Measurements on C4H20Cl6Ir2O6 (P-1) find a = 7.144, b = 7.488, c = 8.636 Å (single crystal, 100 K, single-crystal X-ray diffraction, on the paper's own axes).
Q: What does HSE06+D3 give for C4H20Cl6Ir2O6 in P-1 (at 4 GPa)?
A: The a-axis length is 6.733 Å, the unit-cell parameter b is 7.233 Å, the c-axis length is 7.961 Å, the ρ is 3.488 g/cm³, the mean distance to the closest neighbouring atom is 1.272 Å and the minimum first-shell distance around Ir is 2.033 Å.

Task: estimate the r2SCAN+rVV10 result for WPtNi2Al4 in R3m (+0.75% uniaxial strain along [11-20]).
Answer: N(E) within ~0.2 eV of EF 0.517 states/eV per atom, strain-induced change in total energy 0.376 meV/atom and uniaxial tensile stress (negative in compression) 1.220 GPa

Q: What does PBEsol+DMFT give for Fe13Ge3 in Pm-3m (+0.75% biaxial strain in the (001) plane)?
A: The largest lasting magnetic moment of any d shell in the paramagnetic regime is 2.310 μB and the maximum instantaneous local moment of a d shell is 2.573 μB.

Q: What does PBEsol give for VCu3 in P6_3/mmc (remark: not the ground state)?
A: The calculated energy band gap is 0.00 eV.

Task: estimate the MACE-MPA-0 (machine-learned potential) result for Ag7Cu in Fm-3m (remark: without LO-TO splitting).
Answer: highest phonon wavenumber at q = 0 (without LO–TO splitting) 165 1/cm

Q: What does HSE06 give for RbPbP in P6_3mc?
A: The conduction-band effective mass is 0.16 m_0.

In the lab, unstrained CdTe (zincblende, F-43m) shows an electron mass of 0.096 m_e (298 K).
Q: What does r2SCAN give for wurtzite cadmium telluride in P6_3mc (+0.8% biaxial strain in the (10-10) plane)?
A: The conduction-band effective mass is 0.09 m_0.

Q: What does HSE06 give for HfTaTi2O8 in C2/m (+1.5% biaxial strain in the (001) plane)?
A: The net spin moment is 0.08 μB/atom.